MACE-MPA-0 (machine-learned potential) run on CsCl-type CoFe, (110)-oriented surface, slab thickness = 10.0 Å finished: surface energy per unit area = 2.43 J m⁻²
PBE run on TiGeSi in F222, (110) surface, 6.4 Å film finished: mean nearest-neighbour distance = 2.475 Å, film thickness measured between the outermost atomic centers = 6.005 Å, separation of the closest pair of atoms = 2.425 Å
PBE run on Sn2CGe in P-4m2 finished: lattice constant a = 3.963 Å, unit-cell edge length c = 5.756 Å
PET-OMAD-S (machine-learned potential) run on Mg2ZnSi3N6 in P31m finished: cell volume per atom = 10.7 Å³ per atom
r²SCAN run on CrAu4 in I4/m, (110)-oriented surface, slab thickness = 9.3 Å (remark: doubtful: it includes the strain energy of another functional's geometry) finished: surface energy per unit area = 1.18 J m⁻²
LDA run on fcc La in Fm-3m, (001) surface, 10.3 Å film (remark: doubtful: it includes the strain energy of another functional's geometry) finished: surface energy per unit area = 0.88 J m⁻²
r²SCAN run on LiPd2Sn in Fm-3m finished: DOS within ~0.2 eV of EF = 0.387 states/eV per atom, avg. Fermi velocity vF = 9.049 10⁵ m/s
r²SCAN run on C15 ZrMo2, Hf on the Zr site, 1-in-8 replacement finished: lattice constant a = 7.590 Å, average distance from the dopant site to its 16 nearest neighbors = 3.176 Å, change in average atomic volume = -0.250 %
PBE+D3(BJ) run on laitakarite (Bi4Se3) in R-3m, neutral Se antisite on the Bi site (next to 3 Bi and 3 Se), 28 atoms/cell finished: average outward relaxation of the first-neighbor shell around the defect = -0.001 Å, greatest distance moved by any host atom = 0.072 Å
PBEsol run on In3P2Sb in P3m1 finished: lattice constant a = 4.302 Å, unit-cell edge length c = 10.60 Å
PBEsol run on MgAl in R-3m, (10-10)-oriented surface, slab thickness = 5.3 Å finished: DOS within ~0.2 eV of EF = 0.447 states/eV per atom
PBE+D3(BJ) run on Hf2SiGeTe8 in Cm finished: cell volume per atom = 27.6 Å³ per atom
LDA run on ordered Ta0.5Nb0.5P in P-6m2 finished: DOS within ~0.4 eV of EF = 0.530 states/eV per atom
PBEsol run on perovskite MgGeO3, (100)-oriented surface, slab thickness = 7.7 Å finished: mean nearest-neighbour distance = 1.876 Å, film thickness measured between the outermost atomic centers = 7.173 Å, separation of the closest pair of atoms = 1.790 Å
PBEsol run on W3MoSi8 in P2/m finished: formation energy per atom = -0.49 eV atom⁻¹
r²SCAN run on CuAl3 in R-3m, (010)-oriented surface, slab thickness = 4.2 Å (remark: doubtful) finished: DOS within ~0.2 eV of EF = 0.330 states/eV per atom
PBE run on L11 PtPd in R-3m, (11-20) surface, 9.8 Å film finished: work function Φ = 5.02 eV
PBEsol run on L12 Ni3Mn finished: lattice constant a = 3.505 Å [experimental value: a = 3.593 Å (diffraction)]
PBEsol run on CoCu2Al3 in P4/mmm, neutral Cu-site vacancy, 24 atoms/cell finished: average outward relaxation of the first-neighbor shell around the defect = -0.040 Å, greatest distance moved by any host atom = 0.084 Å
PBE run on Sn2CSi in P3m1, (11-20)-oriented surface, slab thickness = 3.9 Å finished: surface energy per unit area = 0.49 J m⁻²
PBEsol run on GaP, (110)-oriented surface, slab thickness = 5.8 Å (remark: doubtful: it includes the strain energy of another functional's geometry) finished: surface energy per unit area = 0.93 J m⁻² [experimental value: surface energy = 1.9 J/m² (zinc-blende, (110) face)]
r2SCAN+D4 run on cubic K2SiF6 in Fm-3m, (110)-oriented surface, slab thickness = 5.7 Å finished: electron affinity = 0.81 eV
BLYP run on GaAlNP in P3m1, neutral P self-interstitial, (0001)-oriented, in-plane biaxial strain of +0.8%, supercell size 32 atoms (remark: doubtful: the moment doesn't fit the electron count, so bands are partly filled on this k-mesh) finished: net μ_spin per cell = 0.863 μ_B, largest local spin magnetic moment μ_spin = 0.187 μ_B
PBEsol run on Sc3CoC4 in Immm, (010)-oriented surface, slab thickness = 6.4 Å finished: surface energy per unit area = 2.65 J m⁻²
PBE0@PBE run on SnSiO4 in C2221, Cl substituting for O (site 2 of 2), 6.25% Cl (remark: doubtful) finished: computed largest energy gap near the Fermi level = 2.327 eV
LDA run on C40 TaSi2 in P6222, (0001) surface, 8.8 Å film finished: computed VBM–CBM gap = 0.00 eV [experimental value: bulk TaSi2 (P6422): band gap = 0 eV (a metal, no gap)]
HSE06 run on ordered Zr0.5Ti0.5O2 in I-4m2, (100)-oriented surface, slab thickness = 7.7 Å finished: IP = 7.74 eV
LDA run on ordered Hf0.5Zr0.5SeTe in P2/m, 2D form, 2-layer stack finished: DOS within ~0.2 eV of EF = 0.148 states/eV per atom
r2SCAN+D3(BJ) run on ordered InTe0.25Se0.5S0.25 in Cm finished: cell volume per atom = 30.5 Å³ per atom
HSE06 run on SnGe2SeTe2 in P3m1 finished: computed VBM–CBM gap = 0.45 eV
PBEsol run on scheelite HfGeO4, (001)-oriented surface, slab thickness = 7.8 Å finished: IP = 7.58 eV
PET-OMat-S (machine-learned potential) run on TiW2CN2 in P-6m2, Mn on the W site, 1-in-8 replacement finished: substitutional energy = 1.11 eV